Compound & Symmetry & Case & Method & Remark & Result & observed \\
\hline
InGaSSe & P3m1 & - & PBE+D4 & doubtful: it includes the strain energy of another functional's geometry & formation energy -0.57 eV per atom & - \\
Na2SeO & P63mc & - & LDA & - & mean atomic volume 17.4 A^3/atom & - \\
SrAl2HfO6 & P4/mmm & - & GGA-PBEsol & - & electron effective mass m* 0.55 m_0 & - \\
rhombohedral TiCoPt$_3$Si$_{10}$ & R3m & - & vdW-DF & - & density of states N(E) averaged over approximately E$_F$ ± 0.4 eV 0.304 states/eV per atom & - \\
CrMoSb4 & P2, #3 & with the lattice vectors of MoCrBi4 & LDA & - & density of states N(E) averaged over approximately E$_F$ ± 0.4 eV 0.833 states/eV per atom; maximum site-projected spin moment 3.001 Bohr magnetons & - \\
tetragonal InLiO & P4/mmm & - & PET-OMAD-S (machine-learned potential) & - & lowest optical-branch frequency at the BZ center (negative for an imaginary mode) 139.4 cm⁻¹ & - \\
CuPt-ordered Ga2PAs & R3m & +2.4% uniaxial strain along [0001], other dimensions held & HSE06 & - & calculated lowest direct bandgap 1.379 eV & GaP0.5As0.5 (alloy, F-43m): smallest direct gap 2.04 eV (polycrystal, 1e+17 carriers per cm³, 300 K, electroreflectance) \\
cubic PbSrRu$_2$O$_6$ & Fm$\bar{3}$m & under an applied pressure of 1.5 GPa & GGA-PBEsol & - & electron spin polarization in an energy window around E$_F$ 14.88 % & - \\
BiSbTe$_3$ & - & isolated sheet & GGA-PBE & - & CBM depth below vacuum 4.43 eV & - \\
orthorhombic HfSnO$_4$ & Cmmm & +1.6% (100) biaxial strain & GGA-PBE & - & mean atomic volume 13.0 A^3/atom & - \\
monoclinic HfZrSe$_4$ & P2$_1$/m & uniaxially strained by -3% along [100] & r²SCAN & - & electron effective mass m* 0.42 m_0 & - \\
WMo2 & Fmmm & +0.75% biaxial strain in the (001) plane & SevenNet-l3i5 (machine-learned potential) & - & lowest optical-branch frequency at the BZ center (negative for an imaginary mode) 75.28 cm⁻¹ & - \\
tetragonal Bi$_2$CoNiO$_6$ & P4mm & - & HSE06 & - & magnetic moment 0.13 μB/atom & - \\
δ-MoN & P6$_3$mc & uniaxially strained by +0.5% along [0001] & PET-OMAD-S (machine-learned potential) & - & mean atomic volume 9.8 A^3/atom & unstrained MoN (P63mc): volume 10.01 Å³/atom (diffraction) \\
Sn3Ge5S4Se4 & - & sheet, +2% biaxial strain in its plane & GGA-PBEsol & - & harmonic mean of the directional hole effective masses 0.270 m_0; E$_{strain}$ 5.292 meV/atom; average in-plane stress (tensile positive) 2.091 N/m & - \\
hcp Ag & - & - & GGA-PBE & - & mean atomic volume 17.8 A^3/atom & volume 17.81 Å³/atom (diffraction) \\